DFT results

In the lab, BiCdO2Cl (P21/m) shows a volume of 18.65 Å³/atom (293 K, diffraction). PET-MAD-S 1.6 (machine-learned potential) predicts that orthorhombic BiCdO$_2$Cl (space group Cmcm, orthorhombic) has a volume of 18.3 Å³ per atom.

r2SCAN predicts that orthorhombic MgGeAs$_2$ (space group Pna2$_1$, orthorhombic) has a volume of 24.7 Å³ per atom.

PBEsol predicts that a sheet of CoBr2 (+1.5% biaxial strain in its plane) has an electron affinity χ of 5.76 eV.

rSCAN predicts that monoclinic Zr$_2$HfGeO$_8$ (space group P2/m, monoclinic) (remark: doubtful) has a m$_h$* (harmonic average over directions) of 0.931 mₑ.

r2SCAN predicts that Zn5SSe4 (space group R3m) (+1% biaxial strain in the (0001) plane) has a m$_h$* (harmonic average over directions) of 0.311 mₑ.

PBEsol gives HfZrSi2O8 (space group I-4m2) (at 12 GPa) a relative volume change of -4.691 %.

PBEsol gives Ba2TiSnO6 (space group P4/mmm) (+2% uniaxial strain along [001]) a volume of 13.4 Å³ per atom.

PBEsol predicts that HfZrPt4 (space group F-43m) has a density of 17.11 g/cm³, an avg. NN distance r$_{NN}$ of 2.772 angstrom, an a-axis lattice constant of 7.414 angstrom and an average Hf-site bond length (16 nearest neighbors) of 3.108 angstrom.

GW (G₀W₀@PBE) predicts that SnSi3C4 (space group P-43m) (+0.8% uniaxial strain along [111]) has a computed band gap E$_g$ of 2.38 eV.

PBEsol predicts that monoclinic ordered PtNi$_3$Ge$_{0.5}$Si$_{3.5}$ (space group Pm, monoclinic) has a near-Fermi-level density of states (DOS, window half-width ≈ 0.4 eV) of 0.306 states/eV per atom.

PBE0@PBE gives orthorhombic ordered Ge$_{1.5}$Si$_{1.5}$N$_4$ (space group Imm2, orthorhombic) (+2.25% uniaxial deformation along [100], cell otherwise fixed) a computed direct band gap of 3.793 eV.

PBEsol predicts that Sn4GeSi3 (space group R3m) (-0.5% biaxial strain in the (0001) plane) has a near-Fermi-level density of states (DOS, window half-width ≈ 0.2 eV) of 0.230 states/eV per atom, a strain energy of 0.353 meV/atom and a mean in-plane normal stress in the tension-positive convention of -0.451 GPa.

PET-MAD-S 1.6 (machine-learned potential) gives tetragonal NiTiSi$_2$ (space group P4/mmm, tetragonal) (+2.4% axial strain in the [001] direction) a strain energy of 4.877 meV/atom and a uniaxial tensile stress (negative in compression) of 5.367 GPa.

PBE+U gives rhombohedral SnCuF$_6$ (space group R$\bar{3}$, rhombohedral) a computed band gap E$_g$ of 0.00 eV.

PET-OMat-S (machine-learned potential) predicts that HfZr3S8 (space group R-3m) (at 7.5 GPa) has a volume of 19.1 Å³ per atom.

HSE06@PBE predicts that trigonal Sn$_3$HfSe$_8$ (space group P$\bar{3}$m1, trigonal) (-3.6% biaxial strain in (0001), no Poisson relaxation) (remark: doubtful: the step to a band edge, which was taken from another method's bands, may not hold here) has a computed direct band gap of 0.645 eV.